First-principles data

Formula; Space group; System; observed; Theory; Remark; Result
trigonal V5Ba5O14; P-3m1; under an applied pressure of 8 GPa; -; HSE06; doubtful; maximum local spin moment 2.144 μ_B
cubic AlRuCrHf; F-43m; parallel spins; -; MN12-SX; -; maximum local spin moment 3.401 μ_B
trigonal NiBaO2; P3121; parallel spins; -; r2SCANh; -; maximum local spin moment 1.651 μ_B
tetragonal Ag2NiPd9; P4/mmm; -; -; PBEsol; doubtful: the k-mesh, or the interpolation on it, may be too coarse; maximum local spin moment 0.815 μ_B
trigonal ErBaP2O8; P-3m1; -; -; PBEsol; -; maximum local spin moment 3.028 μ_B
Ag2MnSeO6; R3; spins parallel; -; MVS; -; maximum local spin moment 3.074 μ_B
orthorhombic PtU; Cmcm; +2.4% biaxial strain parallel to (001); -; PBEsol+SOC; doubtful: a label or description may not fit the structure that was computed; maximum local spin moment 0.651 μ_B
triclinic Fe2P2N3Br3; P1; -; -; rVV10; -; maximum local spin moment 2.826 μ_B
cubic AuCr2Se4; Fd-3m; parallel spins; -; r2SCAN; -; maximum local spin moment 2.897 μ_B
tetragonal MnBaSb2; P4/nmm; with the lattice vectors of SrMnSb2; MnBaSb2 (I4/mmm): ordered moment 3.95 μB (for Mn, at 4 K, by neutron diffraction, on a single crystal); LDA; -; maximum local spin moment 3.204 μ_B
monoclinic PtCoBr6; C2/m; opposite spins on successive (110) layers; -; rVV10; -; "maximum local spin moment 2.421 μ_B; ΔE vs. the FM-initialized calculation -7.60 meV per Co atom"
cubic VYO3; Pm-3m; -; VYO3 (phase not stated): ordered moment 1 μB (for V, C-type phase between 77 and 116 K, noncollinear, neutron scattering); v2-sregTM; doubtful; maximum local spin moment 1.471 μ_B
tetragonal manganous sulfide; P42/mnm; -; MnS (α, Fm-3m): ordered moment 5 μB (for Mn, 4.2 K); HSE06; not the ground state; maximum local spin moment 4.516 μ_B
trigonal Co2MgF6; P-31m; -; -; PBEsol; -; maximum local spin moment 2.629 μ_B
monoclinic C10H24N2NiO6; C2; under an applied pressure of 4 GPa; -; vdW-DF-cx; -; maximum local spin moment 1.558 μ_B
tetragonal uranium nitride chloride; P4/nmm; -; -; optB86b-vdW+U+SOC; -; "maximum local spin moment 1.465 μ_B; largest single-atom μ_orb (magnitude) 1.595 μ_B"
Zr4FeN2; Cmcm; spins ferromagnetic; -; HSE06; doubtful; maximum local spin moment 2.205 μ_B
orthorhombic CrSiO3; Pmma; uud state; -; LDA; doubtful: it relaxed to a cell whose proportions differ from the given one's by over 8%; "maximum local spin moment 3.498 μ_B; energy relative to the ferromagnetically initialized state -98.48 meV per Cr atom"
tetragonal GaCoCu2Se4; I-42m; -; -; HSE06; -; maximum local spin moment 2.352 μ_B
trigonal Mn2BaF6; P-31m; uud state; -; mBEEF; -; "maximum local spin moment 4.642 μ_B; ΔE vs. the calculation with initially parallel spins -0.061 meV per Mn atom"
orthorhombic cupric chromate; Cmcm; uniaxial strain ε = +1.6% along [100]; -; M06-SX; -; maximum local spin moment 0.812 μ_B
triclinic C10H2CuF12O4; P-1; under an applied pressure of 2 GPa; -; HSE06+D3(BJ); -; maximum local spin moment 0.718 μ_B
trigonal MnAs2O6; P-31m; uud state; -; r2SCAN; -; "maximum local spin moment 4.485 μ_B; ΔE vs. the calculation with initially parallel spins -5.974 meV per Mn atom"
rhombohedral WCoF6; R-3; with the lattice vectors of CoCrF6; -; r2SCAN; -; maximum local spin moment 2.687 μ_B
cubic NiSr2O4; Fd-3m; -; -; r2SCAN; -; maximum local spin moment 2.028 μ_B
alpha-oxygen; -; uniaxial strain ε = +2% along [010]; -; r2SCAN+D3(BJ); -; "maximum local spin moment 0.659 μ_B; energy relative to the unstrained structure 0.161 meV per atom; uniaxial normal stress (compression negative) 0.103 GPa"
tetragonal holmium monoselenide; I4/mmm; [100] axis strained by +3%, remaining dimensions unchanged; -; PBEsol; -; "maximum local spin moment 3.364 μ_B; uniaxial normal stress (compression negative) 3.046 GPa"
cubic HgAgCr4Se8; F-43m; ++−− spin pattern; -; WC; -; "maximum local spin moment 3.008 μ_B; energy relative to the ferromagnetically initialized state 92.66 meV per Cr atom"
SrMnCl4; P2/m; spins up-up-down; -; PBEsol+SOC; -; "maximum local spin moment 4.449 μ_B; largest single-atom μ_orb (magnitude) 0.002 μ_B; ΔE vs. the calculation with initially parallel spins -0.493 meV per Mn atom"
trigonal Ag3Pt4Ir; P3m1; +1% biaxial strain parallel to (0001); -; PBEsol; doubtful; maximum local spin moment 0.146 μ_B
rhombohedral CrRbSe2; R-3m; with the lattice vectors of CsCrSe2; -; PBEsol+SOC; -; "maximum local spin moment 3.026 μ_B; largest single-atom μ_orb (magnitude) 0.002 μ_B"
monoclinic FeCaOTe; P21/m; +1% biaxial strain parallel to (001); -; PBEsol; -; "maximum local spin moment 3.126 μ_B; energy relative to the unstrained structure 1.413 meV per atom; average of the two in-plane principal stresses (tension taken as positive) 1.258 GPa"